DFT results

Ag13Zn2 in P-1, No. 2 was studied in r2SCAN, where its K0 equals 99 GPa.
Within HSE06+D3, Ag3InAl2Te6 in I-4, No. 82 (element: Ag) is found to have an avg. E_bind per Ag atom of 0.89 eV, an Ag-induced volumetric strain with respect to the empty framework of 38.8 %, a ΔE vs. competing phases (all Ag extracted) of 204 meV/atom and a calculated energy gap Eg of the framework with all Ag atoms removed of 0.00 eV.
Mn3O2F4 in P4_2/mnm, No. 136 was studied in r2SCAN+U, where its maximum local moment m_max equals 4.25 μ_B, its magnetisation μ0M equals 0.00 T and its energy by which FM order is favored over the best competing order equals -16 meV per magnetic atom.
Within r2SCAN, Zr36Ge18N19 in P-6m2, No. 187 (nonmagnetic calculation) is found to have a calculated band gap of 0.0 eV.
Within the study of a defect (r2SCAN, against HSE06's band edges), Se_{i} in ordered Sn0.75Ge0.25O2 in Immm, No. 71 is found to have an E_f(defect) at EF = (EV + EC)/2 for the most favorable chemical potentials of 3.25 eV and an energy to form the interstitial from its elemental reservoir at a mid-gap Fermi level of 3.25 eV.
SrLuCuS3 in Cmcm, No. 63 was studied in DD-r2SCANH with spin-orbit coupling, where its excess of the smallest direct bandgap over the fundamental bandgap at the DD-r2SCANH level equals 0.22 eV.
Within r2SCAN+rVV10, Ag2GeTeS2 in Cc, No. 9 is found to have a net spin moment of 0.0 μ_B/atom.
CuInTe2 in I-42d, No. 122 was studied in r2SCAN+rVV10, where its crystal elongation from the Wulff construction equals 1.12, its flatness of the Wulff construction equals 1, its largest {hkl} Wulff area fraction equals 52 %, its area-averaged γ of the equilibrium crystal shape (ECS) equals 0.50 J m⁻², its formation energy of a 5 nm nanoparticle equals -0.212 eV atom⁻¹ and its sphericity Ψ of the equilibrium particle shape equals 0.92.
Within r2SCAN+rVV10, Hg2CdTe2Se in Imm2 is found to have an elastic shear modulus of 13 GPa and an elastic modulus (E) of 37 GPa.
Within r2SCAN+U, TaMo2O8 in Cm, No. 8 is found to have a calculated band gap of 1.7 eV.
Within HSE06, Cs2SiF6 in Fm-3m, No. 225 is found to have a calculated direct band gap of 9.56 eV.
Within r2SCAN, Ca2Ga3Si in Pmm2, No. 25 is found to have a net spin moment of 0.0 μ_B/atom.
Within r2SCAN, the (171) surface of Zr2CuGe4 in Cmcm, No. 63 is found to have a vacuum work function of 4.4 eV.
Sc3ZrO in Cm, No. 8 was studied in PBEsol, where its crystal density equals 4.36 g/cc, its energy above the convex hull of competing phases equals 41 meV/atom and its electronic density of states at the Fermi level N(EF) equals 1.17 per eV per atom.
Within r2SCAN+rVV10, the (001) surface of ordered Zr0.75Ti0.25O2 in I-42m, No. 121 is found to have an electron affinity at the semilocal level of 4.12 eV and an ionisation potential from a semi-local functional of 7.99 eV.
Within r2SCAN, RuB in P-6m2 is found to have an elastic shear modulus of 193 GPa and an elastic modulus (E) of 483 GPa.
P_{S} in ordered Mg0.75Hg0.25S in P-43m, No. 215 was studied in r2SCAN, against HSE06's band edges, where its classical barrier for nonradiative carrier capture equals 0.64 eV and its acceptor-related photoluminescence band maximum ħω_max equals 1.10 eV.
Within r2SCAN+rVV10, GdBiSe3 in R3m, No. 160 is found to have a crystal density of 6.92 g/cc, an energy above the convex hull of competing phases of 54 meV/atom and an E_coh of 4.24 eV atom⁻¹.
AgZn2AlTe4 in I-42m, No. 121 was studied in HSE06+D3, where its atomic volume equals 28 Å3/atom.
Within HSE06, Ca3Bi2Ge3O12 in P2_1/m, No. 11 is found to have an E_f of -2.1 eV atom⁻¹.
Within r2SCAN, La2Te4O11 in C2/c, No. 15 is found to have a crystal density of 5.86 g/cc, an energy above the convex hull of competing phases of -22 meV/atom and an E_coh of 4.81 eV atom⁻¹.
The (01-1) surface of BiAu3(NO2)4(NO3)16 in P-1, No. 2 was studied in r2SCAN+rVV10, where its surface formation energy equals 0.2 J m⁻².
Ir3Si in I4/mcm, No. 140 was studied in r2SCAN, where its K0 equals 321 GPa.
SrPb3S4 in R-3m, No. 166 was studied in r2SCAN+rVV10, where its donor level depth EC − ED (hydrogenic model) equals 1.2 meV, its effective donor Bohr radius aD equals 98.5 Å and its static dielectric constant for point-charge screening equals 61.7.
TbPdGe in Imm2, No. 44 was studied in r2SCAN, where its K0 equals 106 GPa.
Ca2MgO3 in P-3m1 was studied in an estimate of Ce³⁺'s light (PBEsol ΔSCF and a learned potential's force constants), where its estimated Ce³⁺ Stokes shift equals 0.23 eV and its estimated FWHM of each of the two Ce³⁺ emission bands at 300 K equals 202 meV.
BiScTe3 in R3m was studied in r2SCAN+rVV10, where its crystal elongation from the Wulff construction equals 1.
La3Al5O12 garnet (gap: HSE06, wavelength: 589, thickness: 500) was studied in an independent-particle absorption spectrum (r2SCAN, shifted to HSE06's gap), where its calculated optical absorption edge minus bandgap equals 0.71 eV, its refractive index at a wavelength of 589 nm equals 1.86 and its birefringence value (Δn) at λ = 589 nm equals 0.000.
NaLaTiO4 in Cmc2_1, No. 36 was studied in HSE06, where its calculated direct band gap equals 3.74 eV, its calculated band gap including spin-orbit coupling equals 3.74 eV, its crystal density equals 5.01 g/cc and its energy above the convex hull of competing phases equals 76 meV/atom.
Within HSE06, SrZnSnSe4 in Ama2, No. 40 is found to have a calculated band gap of 2.7 eV. Experiment gives SrZnSnSe4 (orthorhombic) a band gap of 2.14 eV.
CoCu47Sn16 in Cm, No. 8 was studied in r2SCAN, where its atomic volume equals 14 Å3/atom.
Within r2SCAN+U+rVV10, cryolite-type Na3CuF6 in P2_1/c, No. 14 (remark: the magnetic order is undecided) is found to have a maximum local moment m_max of 1.24 μ_B, a magnetisation μ0M of 0.20 T and an energy by which FM order is favored over the best competing order of 0.0 meV per magnetic atom.